{"formula": "HfTa4", "sg": "C2/m", "xc": "MACE-MPA-0 (machine-learned potential)", "bulk modulus [GPa]": 166}
{"formula": "SnGe₂Si₅", "sg": "P4̄2m, No. 111", "case": "uniaxial strain ε = +2% along [001]", "xc": "DFT-r2SCAN", "lattice constant a [Å]": 5.608, "lattice constant c [Å]": 5.743, "density [g/cm³]": 3.718, "mean distance to the nearest neighbour [Å]": 2.422, "shortest distance from Sn to its first shell of neighbours [Å]": 2.543, "longest distance from Sn to its first shell of neighbours [Å]": 2.543}
{"formula": "ZnSiN2", "sg": "I-42d", "xc": "DFT-PBEsol", "elastic Debye temperature [K]": 752.9}
{"formula": "VP2", "sg": "C2/m", "xc": "DFT-r2SCAN", "energy of formation [eV per atom]": -0.66}
{"formula": "CuSnAs2", "sg": "I-42d", "xc": "DFT-HSE06", "calculated band gap [eV]": 0.00}
{"formula": "Cu₂As", "sg": "P4/nmm, No. 129", "xc": "r2SCAN+rVV10", "volume [Å³ per atom]": 13.8, "experimental value": "volume 14.21 Å³/atom (diffraction)"}
{"formula": "MgCd₃Hg₂Te₆", "sg": "P3m1, No. 156", "xc": "DFT-PBEsol", "elastic constant C44 [GPa]": 10.71, "Poisson's ratio (Hill average)": 0.353, "longitudinal speed of sound in a polycrystal [km/s]": 3.056, "transverse speed of sound in a polycrystal [km/s]": 1.455, "elastic Debye temperature [K]": 150.1}
{"formula": "Mg₂CdZnO₄", "sg": "I4̄2m, No. 121", "xc": "rev-vdW-DF2", "volume [Å³ per atom]": 13.1}